Calculated properties

Experimentally, CdO (Fm-3m) has a volume of 12.94 Å³/atom (diffraction). PBEsol gives monteponite (CdO) an average volume per atom of 13.0 Å³ per atom.
Measurements on NbN (P-6m2) find a volume of 10.44 Å³/atom (diffraction). SevenNet-0 (machine-learned potential) predicts that WC-type NbN has an average volume per atom of 11.1 Å³ per atom.
Measurements on As2Se3 (C2/m) find a volume of 23.13 Å³/atom (diffraction). PBE+D4 gives As₂Se₃ in C2/m an average volume per atom of 22.9 Å³ per atom.
PBE+D3(BJ) gives Al3GaAs2Sb2 in Pmm2 an average volume per atom of 26.2 Å³ per atom.
LDA predicts that AlGa₃N₄ in Pm3̄m has an average volume per atom of 8.9 Å³ per atom.
PBEsol gives TlInTe₅ in I4̄ an average volume per atom of 33.2 Å³ per atom.
PBEsol gives GaAlAs₂ in P3m1 an average volume per atom of 23.0 Å³ per atom.
PBE predicts that MgCdZnO₃ in P3m1 has an average volume per atom of 13.7 Å³ per atom.